Simulation summary

With GAM, we obtain for TiTaCu (space group P4/nmm) (at 9 GPa) an atomic volume of 15 Å^3/atom.
With r2SCAN-L, we obtain for InGa2AlAs4 (space group Amm2, orthorhombic) (-3% strain applied along the [100] axis) an atomic volume of 24 Å^3/atom.
Calculations on AlB2-type titanium diboride (space group P6/mmm, hexagonal) (-0.75% strain applied along the [11-20] axis) with DFT-r2SCAN yield an atomic volume of 8 Å^3/atom. Measurements on unstrained TiB2 (P6/mmm) find a volume of 8.55 Å³/atom (diffraction).
With DFT-PBEsol, we obtain for Rb2SeCl4I2 (space group I4/mmm, tetragonal) an atomic volume of 32 Å^3/atom.
With CHGNet 0.3.0 (machine-learned potential), we obtain for YMoO3 (space group Pnma, orthorhombic) (-1.2% strain applied along the [001] axis) (remark: not the ground state) an atomic volume of 13 Å^3/atom.
With r2SCAN+D4, we obtain for zinc-blende gallium(III) antimonide (space group F-43m, cubic) (under biaxial strain of +3% in the (110) plane) an atomic volume of 30 Å^3/atom.
With DFT-PBEsol, we obtain for La2RhGa (space group P4/mmm) an atomic volume of 24 Å^3/atom.
Calculations on WCuAl (space group Imma, orthorhombic) with DFT-r2SCAN yield an atomic volume of 13 Å^3/atom.